Li2SnSiS4 (I-42m) | DFT-r2SCAN | calculated electronic band gap 2.18 eV
NbSBr (Imm2, orthorhombic) | DFT-HSE06 | calculated electronic band gap 0.85 eV
NaBF4 (I-4, tetragonal) | DFT-HSE06 | calculated electronic band gap 9.36 eV
YWO4Br (C2/m) | DFT-r2SCAN | calculated electronic band gap 2.60 eV
Li3AuO3 (P42/mnm, tetragonal) | HSEsol | calculated electronic band gap 3.77 eV
ThTc2O6 (R32) | DFT-r2SCAN | calculated electronic band gap 1.37 eV
Sm4MgCu (F-43m) | DFT-r2SCAN (remark: 4f levels left out) | calculated electronic band gap 0.00 eV
stillwellite-type BaBPO5 | DD-r2SCANH with spin-orbit coupling | calculated electronic band gap 9.68 eV
KCuHfS3 (Cmcm, orthorhombic) | an optimally tuned hybrid with spin-orbit coupling | calculated electronic band gap 2.07 eV [expt.: optical gap 1.7 eV (roughly, at an unstated temperature, by diffuse reflectance, on a powder)]
HgIn2S4 thiospinel | DFT-HSE06 | calculated electronic band gap 1.42 eV [expt.: band gap 2.0 eV (spinel)]
CsNaH2 (P4/nmm) | an optimally tuned hybrid with spin-orbit coupling | calculated electronic band gap 5.26 eV
CsAu2As (Cmcm, orthorhombic) | DFT-HSE06 | calculated electronic band gap 1.53 eV
MnO2 (I4/m) | DFT-HSE06 | calculated electronic band gap 3.05 eV [expt.: band gap 1.3 eV (α)]
Rb2MgMnF6 (Fm-3m, cubic) | DFT-HSE06 | calculated electronic band gap 6.08 eV
beta-Ga2Se3 | DFT-HSE06 | calculated electronic band gap 2.14 eV [expt.: band gap 1.96 eV (β, 300 K, indirect, electroabsorption)]
Tl4CdF6 (I4/mmm, tetragonal) | DD-RSH-CAM with spin-orbit coupling | calculated electronic band gap 4.50 eV